Computed values

Calculations on MoN [P63/mmc] (-1.6% biaxial strain in the (10-10) plane) with DFT (PBE) yield a lattice constant c of 11.22 Å, a mass density of 9.241 g/cc, a mean nearest-neighbour (NN) spacing of 2.144 Å, a shortest Mo–neighbor distance in the first coordination shell of 2.129 Å, a distance from Mo to its farthest first-shell neighbor of 2.197 Å and a perpendicular strain ε⊥ along the (10-10) normal of 1.133 %. Experimentally, unstrained MoN (hexagonal) has a density of 9.2 g/cm³ (298 K).

Calculations on CuAu-I-type Ga2AsSb (+4.5% [001] uniaxial strain, lateral dimensions fixed) with MACE-MPA-0 (machine-learned potential) yield an energy relative to the unstrained structure of 12.52 meV per atom and a σ (uniaxial, tension positive) of 3.267 GPa.

Calculations on rhombohedral TiBiFe2O6 [R3, no. 146] (+1% biaxial strain parallel to (0001)) with CHGNet 0.3.0 (machine-learned potential) yield an average volume per atom of 12.2 Å^3/atom.

With DFT (PBEsol), we obtain for triclinic Na4CuPdF8 [P-1, no. 2] (-1.2% biaxial strain parallel to (001)) a net magnetic moment μ of 0.07 μB per atom.

Calculations on a 2D sheet of NbReS4 with DFT (PBE) yield a hole effective mass (harmonic mean over directions) of 2.333 m₀.

With SevenNet-0+D3(BJ) (machine-learned potential), we obtain for Sb2Te3 [R-3m] an E_f of -0.15 eV per atom. As measured, Sb2Te3 (R-3m) has a formation enthalpy of -56.5 kJ/mol, or -0.117 eV/atom (rhombohedral, 298 K).

Calculations on rhombohedral PI3 (phosphorus triiodide) [R-3, no. 148] with PBE+D3(BJ) (remark: without LO-TO splitting) yield a highest phonon wavenumber at q = 0 (without LO–TO splitting) of 289 cm^-1.

With rev-vdW-DF2, we obtain for trigonal SbBN2 [P-3m1, no. 164] a hole effective mass (harmonic mean over directions) of 0.594 m₀, an isotropic shear modulus μ (Hill approximation) of 35.95 GPa, a VRH-averaged elastic modulus E of 91.91 GPa, an elastic modulus C11 of 359.6 GPa and an elastic modulus C12 of 119.7 GPa.

Calculations on trigonal GaAlAs2 [P3m1, no. 156] with WC yield a theoretical min. direct gap of 0.491 eV.

Calculations on trigonal Sn3Si3CGe5 [P3m1, no. 156] with DFT (PBEsol) yield an E_f of 0.26 eV per atom.

With PET-OMAD-S (machine-learned potential), we obtain for tetragonal Ir2Pd [I4/mmm, no. 139] (ε_[001] = -3%, uniaxial) an average volume per atom of 14.1 Å^3/atom.

With PBE+D3(BJ), we obtain for hexagonal InTe (indium monotelluride) [P63/mmc, no. 194] an elastic modulus C33 of 35.92 GPa, an elastic modulus C44 of 9.25 GPa and a ν (Hill average) of 0.265.

Calculations on Ga5AlAs6 [P3m1] with r2SCAN meta-GGA yield a bulk modulus B0 of 74 GPa.

Calculations on tetragonal SrTiO3 (STO) [P4mm, no. 99] (at 5 GPa) with rigid-ion Morse (force field) yield an average volume per atom of 11.7 Å^3/atom. When SrTiO3 (Pm-3m) at ambient pressure is measured, the volume is 11.85 Å³/atom (diffraction).

Calculations on monoclinic PtPdGeSi [P21/m, no. 11] with DFT (PBEsol) yield an average DOS within approximately ±0.2 eV of the Fermi level of 0.279 states/eV per atom.

Calculations on rhombohedral GeSi5N8 [R-3m, no. 166] (at 12 GPa) with GFN1-xTB (tight binding) (remark: doubtful) yield a hole effective mass (harmonic mean over directions) of 3.536 m₀.

With AM05, we obtain for cubic SnTiO4 [F-43m, no. 216] an E_f of -2.13 eV per atom.

Calculations on Pd3PtGe2Sn2 [Pm] with SevenNet-l3i5 (machine-learned potential) yield an isotropic shear modulus μ (Hill approximation) of 20.35 GPa and a VRH-averaged elastic modulus E of 57.45 GPa.

With PW91, we obtain for willemite-II Si3N4 [I-43d] a ΔE (vs. P63/m phase) of 82.97 meV per atom.

Calculations on a 2D sheet of Sb2SSeTe (biaxially strained in plane by +4.5%) with PBE+D3(BJ) (remark: without LO-TO splitting) yield a highest phonon wavenumber at q = 0 (without LO–TO splitting) of 213 cm^-1.

With DFT-LDA, we obtain for Ti2Se3Te [P-3m1] (on the lattice of Hf2Se3Te) (remark: doubtful) an average DOS within approximately ±0.4 eV of the Fermi level of 0.436 states/eV per atom.

Calculations on orthorhombic TiRu3O8 [Immm, no. 71] (+1.6% biaxial strain parallel to (001)) with LAK yield an average DOS within approximately ±0.4 eV of the Fermi level of 0.635 states/eV per atom.

With r2SCAN meta-GGA, we obtain for HfOsSi [P-62m] (-2.4% uniaxial strain along [11-20]) an average volume per atom of 15.4 Å^3/atom.

Calculations on monoclinic SnSi4C5 [Cm, no. 8] (ε_[010] = +1%, uniaxial) with GFN1-xTB (tight binding) yield a theoretical Eg of 1.90 eV.